Q: What does PBE give for Hf6Al2CN (C2/m)?
A: The near-Fermi-level density of states (DOS, window half-width ≈ 0.4 eV) is 0.540 states/eV per atom.

When Ta2O5 (Pmmm) is measured, the volume is 12.73 Å³/atom (diffraction).
Task: estimate the PBE result for Ta₂O₅ (No. 65).
Answer: volume 14.1 A^3/atom

Q: What does PBE give for the (11-20) surface of MnZnOTe (P3m1) (7.8 Å film)?
A: The calculated bandgap energy is 0.78 eV.

Q: What does PBEsol give for a (010)-oriented surface of Ba₂Sn (No. 62) (5.5 Å film)?
A: The CBM depth below vacuum is 2.08 eV.

Q: What does PBE give for a (010)-oriented surface of ordered Ge₀.₅Si₀.₅O₂ (No. 18) (9.4 Å film)?
A: The ⟨dNN⟩ is 1.742 Å, the separation of the film's two opposite outermost atomic planes is 8.996 Å and the minimum nearest-neighbour distance is 1.642 Å.

Task: estimate the LDA result for a (11-20)-oriented surface of CaGa₂Sb₂ (No. 166) (8.7 Å film).
Answer: calculated bandgap energy 0.15 eV

Task: estimate the PBE+D3 result for a (010)-oriented surface of Ga₂AlAs₃ (No. 44) (6.1 Å film).
Answer: valence band maximum below the vacuum level 5.21 eV

Task: estimate the PBE result for a (001)-oriented slab of NiSi (about 11 Å thick, with Al for the outermost Si).
Answer: ⟨dNN⟩ 2.283 Å, geometric thickness (center to center of the outermost atoms) 10.11 Å and shortest interatomic distance between a substituted site and the remainder of the film 2.336 Å

Q: What does PBE give for a (11-20)-oriented surface of ordered Mg₀.₅Zn₀.₅O (No. 156) (8.2 Å film)?
A: The CBM depth below vacuum is 3.67 eV.

Q: What does PBE give for Fe at the Li position (Fe(Li)) in LiTi₂O₄ (No. 141) (1 in 4)?
A: The near-Fermi-level density of states (DOS, window half-width ≈ 0.4 eV) is 0.514 states/eV per atom, the spin polarisation of the electronic states near the Fermi level is -15.64 %, the net spin magnetic moment per cell is 4.458 μ_B and the largest on-site spin moment is 3.277 μ_B.

Q: What does optB86b-vdW give for HfSnS4 (Imma) (remark: doubtful: it includes the strain energy of another functional's geometry)?
A: The formation energy from the elements is -1.08 eV atom⁻¹.

Task: estimate the RPBE+D3 result for the (010) surface of In2AlPAs2 (Cm) (4.2 Å film).
Answer: CBM depth below vacuum 3.43 eV

Q: What does revPBE+D3(BJ) give for ordered Si₀.₅Ge₂.₅N₄ (No. 6)?
A: The Si₃N₄–Ge₃N₄ mixing energy (P63/m endmembers as reference) is 11.56 meV per atom.

Q: What does PBEsol give for a (11-20)-oriented surface of BeZn₃S₃Se (No. 160) (7.5 Å film)?
A: The CBM depth below vacuum is 3.41 eV.

Task: estimate the PBE result for a (010)-oriented surface of MnP-type PtSi (5.4 Å film).
Answer: surface energy σ 1.54 J m⁻²

Task: estimate the rev-vdW-DF2 result for MoP (No. 156).
Answer: near-Fermi-level density of states (DOS, window half-width ≈ 0.4 eV) 0.380 states/eV per atom

Q: What does rev-vdW-DF2 give for a nanosheet of Mn₂P₂As₃Cl₃ (No. 157) (1 layer)?
A: The formation energy from the elements is -0.20 eV atom⁻¹.

Task: estimate the PET-OMat-S (machine-learned potential) result for Zn at the Al position (Zn(Al)) in ordered Ga₀.₇₅Al₀.₂₅As (No. 25) (1 in 4).
Answer: ΔE_sub 0.68 eV

Task: estimate the LDA result for a (100)-oriented surface of ordered Mg₀.₆Zn₀.₄O (No. 12) (8.7 Å film).
Answer: CBM depth below vacuum 4.07 eV

Task: estimate the r2SCAN result for a neutral missing Ni atom (v(Ni)) in half-Heusler LuNiSb (No. 216) (24-atom cell, from the pure elements) (remark: doubtful: it includes the strain energy of another functional's geometry).
Answer: defect formation enthalpy ΔHf 0.63 eV

Task: estimate the PBE result for a (11-20)-oriented surface of In₂CO (No. 156) (5.5 Å film).
Answer: near-Fermi-level density of states (DOS, window half-width ≈ 0.2 eV) 0.352 states/eV per atom

Task: estimate the r2SCAN+rVV10 result for a (110)-oriented surface of galena (PbS) (6.3 Å film).
Answer: surface energy σ 0.79 J m⁻²

Q: What does LDA give for GeBiSbTe₄ (No. 160) (remark: doubtful: the gap is so narrow that the bands may be inverted)?
A: The directionally averaged hole effective mass (harmonic mean) is 0.031 m₀.

Q: What does RPBE give for Li5Mg (P-62m) (remark: doubtful: it includes the strain energy of another functional's geometry)?
A: The formation energy from the elements is -0.02 eV atom⁻¹.

Q: What does PBEsol give for a neutral Si-on-P antisite (Si(P)) (site 1 of 3) in a sheet of SiP (36-atom cell, P-rich)?
A: The defect formation enthalpy ΔHf is 2.30 eV.

Q: What does r2SCAN give for Ga at the Zn position (Ga(Zn)) (site 2 of 5) in MgZn₅S₃Te₃ (No. 6) (1 in 10)?
A: The a-axis lattice constant is 7.137 Å, the b-axis lattice constant is 4.126 Å, the c is 10.11 Å, the average bond length at the dopant site (4 nearest neighbors) is 2.598 Å and the relative change in mean atomic volume is 1.552 %.

Q: What does revPBE give for a (100)-oriented surface of IrCoGeSi (No. 4) (9.4 Å film)?
A: The work function Φ is 4.53 eV.

Task: estimate the PBE+D3(BJ) result for a (11-20)-oriented surface of InGaSbAs (No. 160) (6.6 Å film) (remark: doubtful: it includes the strain energy of another functional's geometry).
Answer: surface energy σ 0.55 J m⁻²

Task: estimate the SevenNet-l3i5+D3(BJ) (machine-learned potential) result for a nanosheet of Bi₂Sb₂Se₃S₃ (No. 8) (1 layer).
Answer: cleavage energy Ecl 0.41 J m⁻²

Task: estimate the PBE+D3(BJ) result for a (010)-oriented surface of Cu₂Al₃ (No. 12) (13.1 Å film) (remark: doubtful: it includes the strain energy of another functional's geometry).
Answer: surface energy σ 1.63 J m⁻²

Task: estimate the PBE result for MoRu (No. 187).
Answer: formation energy from the elements 0.07 eV atom⁻¹

Q: What does PBE give for In substituting for Mg (next to 3 Ge and 9 Mg) in Mg5Ge (R32) (1 in 20) (remark: doubtful)?
A: The near-Fermi-level density of states (DOS, window half-width ≈ 0.4 eV) is 0.452 states/eV per atom.